Simulation summary

HISS predicts that GaZn3Ni3 (R-3m) has a calculated electronic band gap of 0.00 eV.
HSE06 hybrid DFT gives Ba4Se3Te (I4/mmm) a calculated electronic band gap of 2.67 eV.
SCAN gives WMnCrAl (F-43m) a calculated electronic band gap of 0.00 eV.
DSH predicts that Sr2MgH6 (P-3m1) has a calculated electronic band gap of 4.42 eV.
DFT-LDA gives Sn7Pd5 (I4mm) a calculated electronic band gap of 0.00 eV.
RS-DDH gives GaAl2As2Sb (I-4m2) a calculated electronic band gap of 1.48 eV.
vdW-DF predicts that ZnNiRuTi (Pmmm) has a calculated electronic band gap of 0.00 eV.
DFT (PBEsol) predicts that La2MnCoSi6 (Amm2) (remark: doubtful: it relaxed to a cell whose proportions differ from the given one's by over 8%) has a calculated electronic band gap of 0.00 eV.
HSE06 hybrid DFT predicts that ZrHfO4 (Pmn2_1) has a calculated electronic band gap of 4.66 eV.
HSE06 hybrid DFT predicts that CaSe3 (Pc) has a calculated electronic band gap of 1.19 eV.
HSE06 hybrid DFT gives V3Zn6Al2Ga (C2/m) (at 6 GPa) a calculated electronic band gap of 0.00 eV.
r2SCAN meta-GGA gives In4Sb3Bi (P-43m) (+3% biaxial strain in the (001) plane) a calculated electronic band gap of 0.00 eV.
vdW-DF-cx predicts that Pt2Te (P63/mmc) (+4.5% uniaxial strain along [1-100]) has a calculated electronic band gap of 0.00 eV.
DFT (PBEsol) predicts that 4H-SiC (P6_3mc) (+3% biaxial strain parallel to (10-10)) has a calculated electronic band gap of 1.69 eV. Measurements on unstrained SiC (4H polytype, P63mc) find a band gap of 3.26 eV.
PBEsol0 gives Be2SSe (P-4m2) (+2% biaxial strain parallel to (100)) a calculated electronic band gap of 3.91 eV.
AM05+SOC gives MnPt7 (Fm-3m) (remark: not the ground state) a calculated electronic band gap of 0.00 eV.